Formula  Space group  System  Functional  Remark  Result  experiment
Bi$_2$NiO$_6$  P4$_2$/mnm  -  r2SCAN+U+rVV10  -  net magnetic moment 0.00 μB/atom  -
Hf24ZnGe15  Imm2  -  r²SCAN  -  density 12.05 g/cm³; energy above competing phases 11 meV/atom; cohesive energy 6.03 eV/atom; states at Fermi level 0.65 per eV per atom  -
Au7Ga2  P-62m  -  r²SCAN  -  volume 17.2 Å³/atom  volume 16.75 Å³/atom (diffraction)
AcNbO$_4$  Cmc2$_1$  -  r²SCAN  -  volume 14.2 Å³/atom  -
TlY$_3$N$_2$(10$\bar{1}$0) slab  P6$_3$/mmc  -  r²SCAN  on (10−10), next to Y  energy of H2's fragments side by side in r2SCAN -0.78 eV  -
ZrNb$_2$C$_3$  Immm  -  r²SCAN  -  surface energy of the lowest termination of the easiest face at the C-rich limit 1.59 J/m²; work function of the lowest termination of the easiest face at the C-rich limit 3.40 eV  -
Tl$_2$Ca$_3$Cl$_8$  C2/m  -  r²SCAN  -  formation energy -2.25 eV/atom  -
Ca2Nb2O7  Fd-3m  -  r2SCAN+rVV10  -  volume 12.8 Å³/atom  volume 12.56 Å³/atom (diffraction)
n = 3 Ruddlesden–Popper Sr$_4$Ti$_3$O$_{10}$  -  point defect Na$_\text{Sr}$  the study of a defect (r2SCAN, along one configuration coordinate)  -  defect's Huang-Rhys factor 21.0; room-temperature width of the acceptor's emission band 0.652 eV  -
MgCu5  R32  interstitial H  r²SCAN  -  binding energy of one added H atom -0.33 eV; volume that one added H atom takes up 2.7 Å³; change of the cell's net moment with one H atom added 0.00 μB  -
α-antimony telluride  -  -  r2SCAN+rVV10  -  density 6.30 g/cm³; energy above competing phases -36 meV/atom; cohesive energy 2.73 eV/atom  density 6.505 g/cm³ (trigonal), cohesive energy 2.53 eV per atom (heats of formation)
Fe$_7$Co$_4$Ga(100) slab  P4/mmm  slab: large  r²SCAN  -  adsorption energy of S by r2SCAN -2.73 eV  -